At the DFT (PBEsol) level, monoclinic Co3Pt2 (space group #12) (keeping the Co3Ni2 lattice) shows a magnetic moment of 0.90 μB/atom. According to DFT-LDA, tetragonal MgO2Zn (space group #123) has a low-frequency dielectric constant of 15.0. At the PW91+U level, cubic Cl3Mg3N (space group #221) shows a computed Eg of 2.28 eV. According to DFT (PBEsol), cubic BaO3Ti (space group #221) (strained +1.12% in shear between [001] and [110]) has a computed Eg of 1.71 eV. When unstrained BaO3Ti (Pm-3m) is measured, the band gap is 3.41 eV (thermal gap from high-temperature equilibrium conductivity (above 600 C), conductivity minimum vs PO2). According to DFT (r2SCAN), a sheet of GeSe (-1% uniaxial strain in its plane, at right angles to a shortest lattice vector) has a computed lowest direct bandgap of 0.993 eV. At the DFT-LDA level, rhombohedral Ba3BiNaO6 (space group #167) (-1% uniaxial deformation along [1-100]) shows a lattice parameter c of 12.03 Å, a D_calc of 6.716 g cm⁻³, an average nearest-neighbour interatomic distance of 2.281 Å, a minimum first-shell coordination distance d_min of Na of 2.450 Å, a longest Na–X distance (X = first-shell neighbor) of 2.467 Å and an average Poisson strain of 0.310 %. According to r2SCAN+rVV10, Li2SnN2 (space group P-3m1) (+3.38% shear strain between [0001] and [1-100]) has a lowest q = 0 optical phonon frequency ν_opt (minus sign if imaginary) of 256.9 cm^-1. According to DFT (PBEsol), C14 Laves phase Fe2Ti ((11-20)-plane biaxial strain: +2%, cell clamped out of plane) has an average nearest-neighbour interatomic distance of 2.456 Å, a minimum first-shell coordination distance d_min of Ti of 2.732 Å and a longest Ti–X distance (X = first-shell neighbor) of 2.893 Å. At the rSCAN level, trigonal CdPb2Te3 (space group #164) (remark: doubtful: it includes the strain energy of another functional's geometry) shows a formation enthalpy of -0.46 eV per atom. At the PBE+U level, orthorhombic Mg3NiO8Si2 (space group #26) shows a volume of 10.6 Å3/atom. At the revPBE level, L10 IrV (under biaxial strain of +1.5% in the (001) plane) shows a density of states N(E) averaged over approximately EF ± 0.2 eV of 1.170 states/eV per atom, an average Fermi velocity of 3.975 10⁵ m/s and a mean in-plane stress (negative in compression) of 5.729 GPa. According to DFT (r2SCAN), orthorhombic AgCo2Ti (space group #25) (remark: doubtful) has a magnetic moment of 0.47 μB/atom. At the PET-OMat-S (machine-learned potential) level, orthorhombic FeNi2Zn (space group #47) shows a formation enthalpy of -0.12 eV per atom. At the DFT (PBE) level, monoclinic Ge9NiPrRh (space group #15) shows an a-axis length of 6.369 Å, a unit cell dimension b of 22.99 Å, a lattice parameter c of 6.464 Å and a lattice angle β of the conventional cell of 90.10 °. At the DFT (PBE) level, orthorhombic Hf3Mg3Tl2 (space group #38) (remark: doubtful: it includes the strain energy of another functional's geometry) shows a formation enthalpy of 0.09 eV per atom. At the DFT (r2SCAN) level, FeB-type TiSi (space group Pnma) (+0.5% uniaxial strain along [010]) shows a density of states N(E) averaged over approximately EF ± 0.2 eV of 0.274 states/eV per atom, an E_strained − E_unstrained of 0.232 meV per atom and a uniaxial stress (tension positive) of 1.144 GPa. According to DFT-LDA, MgZnSe2 (space group Cm) (-2.4% uniaxial strain along [001]) has a hole conductivity effective mass (directional harmonic mean) of 0.367 m_0. At the hybrid DFT (HSE06) level, CsMgF3 (space group Pm-3m) shows a computed lowest direct bandgap of 8.976 eV. According to DFT (PBE), cubic Al3NRh (space group #221) (keeping the Fe3RhN lattice) has a VRH Poisson's ratio of 0.372, a speed of sound (longitudinal, polycrystalline) of 7.323 km/s, a transverse wave speed cT in a polycrystalline solid of 3.309 km/s and an elastic Debye temperature θD of 493.3 K. At the DFT (r2SCAN) level, tetragonal NbO4Zr (space group #115) ((001)-plane biaxial strain: +2.4%, cell clamped out of plane) (remark: doubtful: the average over energy may be far from the value at the Fermi level itself, and can even change the other way) shows a density of states N(E) averaged over approximately EF ± 0.2 eV of 0.640 states/eV per atom. According to MS2, BaAl2PbO6 (space group P4/mmm) has a density of states N(E) averaged over approximately EF ± 0.2 eV of 0.485 states/eV per atom. According to DFT (PBE), h-BN (space group P63/mmc) (-2% uniaxial strain along [11-20]) has a computed lowest direct bandgap of 3.610 eV. In the lab, BN (hexagonal layered, P63/mmc) shows a smallest direct gap of 6.36 eV (film, 300 K, photocurrent excitation spectroscopy). According to DFT (PBE), orthorhombic NbO8V2W (space group #35) (under biaxial strain of +2.4% in the (100) plane) has a density of states N(E) averaged over approximately EF ± 0.4 eV of 0.387 states/eV per atom, a spin polarization near the Fermi level of 24.89 % and a largest on-site spin moment of 1.645 Bohr magnetons. At the DFT (r2SCAN) level, Mg2In2O5 (space group P63/mmc) (+2% biaxial strain in the (11-20) plane) shows an E_strained − E_unstrained of 5.647 meV per atom and a mean in-plane stress (negative in compression) of 3.716 GPa. At the SevenNet-l3i5 (machine-learned potential) level, Ta3SbSe10 (space group Pmm2) (remark: without LO-TO splitting) shows a highest optical phonon frequency at Γ of 259 cm^-1. According to PBE+D3, orthorhombic Cl2LiNaO8 (space group #38) (under biaxial strain of -2.4% in the (100) plane) has a computed lowest direct bandgap of 5.805 eV. According to HSE06@PBE, orthorhombic AlGaNP (space group #26) (under biaxial strain of -0.75% in the (001) plane) has a computed lowest direct bandgap of 1.110 eV. At the DFT (r2SCAN) level, cubic LaNaO6Sn2 (space group #225) (under 5 GPa pressure) shows an a-axis length of 7.992 Å, a D_calc of 6.444 g cm⁻³, an average nearest-neighbour interatomic distance of 2.164 Å, a minimum first-shell coordination distance d_min of Na of 2.826 Å, a longest Na–X distance (X = first-shell neighbor) of 2.826 Å and a ΔV/V0 of -2.630 %. At the PW91 level, tetragonal Mg3SSe2 (space group #119) shows a CBM effective mass of 0.21 m_0. According to PET-OMat-S (machine-learned potential), trigonal CNTaTi (space group #156) has a formation enthalpy of -0.80 eV per atom. At the DFT (PBEsol) level, FeTaO4 (space group F222) (+0.8% uniaxial strain along [100]) shows a longest Fe–X distance (X = first-shell neighbor) of 2.109 Å and an average Poisson strain of -0.294 %. According to Tersoff (force field), rhombohedral Ge5Si9 (space group #160) (under biaxial strain of +1% in the (10-10) plane) has an E_strained − E_unstrained of 2.433 meV per atom and a mean in-plane stress (negative in compression) of 1.824 GPa.